First-principles data

In the lab, NSc (Fm-3m) shows a static permittivity of 29.5 (film, spectroscopic ellipsometry). h-NSc was studied in DFT-PBEsol (remark: doubtful), where its static relative permittivity equals 33.1. rhombohedral ordered AlP<sub>0.5</sub>As<sub>0.5</sub> in R3m was studied in DFT-PBEsol, where its static relative permittivity equals 11.0. orthorhombic Mg<sub>2</sub>O<sub>3</sub>Zn in Immm was studied in DFT-PBEsol, where its static relative permittivity equals 13.7. In experiments on unstrained Se2W (P63/mmc), the static permittivity is 16 (in the basal plane). 2H-Se<sub>2</sub>W (-4.5% biaxial strain in the (0001) plane, other dimensions held) was studied in PBE+D3(BJ), where its static relative permittivity equals 14.3. As measured, unstrained GaN (hexagonal, P63mc) has a static permittivity of 9 (298 K). wurtzite GaN (+3% biaxial strain in the (0001) plane) was studied in DFT-PBEsol, where its static relative permittivity equals 11.3. rhombohedral Ga<sub>2</sub>InO<sub>6</sub>Sc in R3 was studied in DFT-PBEsol, where its static relative permittivity equals 16.2. Experimentally, unstrained O2Zr (phase not stated) has a static permittivity of 25. Within DFT-PBEsol, orthorhombic O<sub>2</sub>Zr in Pca2<sub>1</sub> (-1.5% biaxial strain in the (001) plane) is found to have a static relative permittivity of 24.5. Within DFT-PBEsol, trigonal ordered Sc<sub>0.5</sub>In<sub>0.5</sub>N in P3m1 is found to have a static relative permittivity of 13.0. In experiments on CdS (P63mc) at ambient pressure, the static permittivity is 8.7 (300 K). wurtzite CdS in P6<sub>3</sub>mc (at 3 GPa) was studied in DFT-PBE (remark: doubtful), where its static relative permittivity equals 9.2. trigonal LuO<sub>3</sub>Y in P3m1 was studied in DFT-PBEsol, where its static relative permittivity equals 19.0. tetragonal Ba<sub>2</sub>O<sub>6</sub>SnZr in P4/mmm (-2.4% biaxial strain in the (110) plane) was studied in DFT-PBEsol, where its static relative permittivity equals 30.7. In the lab, Ge3N4 (phase not stated) shows a static permittivity of 6.5 (film). β-Ge<sub>3</sub>N<sub>4</sub> in P6<sub>3</sub>/m (+1.5% biaxial strain in the (0001) plane, other dimensions held) was studied in DFT-PBEsol, where its static relative permittivity equals 10.2. orthorhombic Al<sub>2</sub>As<sub>3</sub>Ga<sub>2</sub>P in Amm2 was studied in DFT-PBEsol (remark: doubtful), where its static relative permittivity equals 13.0. Within DFT-PBE, rhombohedral F<sub>2</sub>HLi in R-3m is found to have a static relative permittivity of 9.3. hexagonal AgO<sub>2</sub>Y in P6<sub>3</sub>/mmc (+3.6% biaxial strain in the (0001) plane, other dimensions held) was studied in DFT-PBE, where its static relative permittivity equals 13.4. Within DFT-PBE, orthorhombic GeO<sub>4</sub>Ti in Pnc2 is found to have a static relative permittivity of 28.2.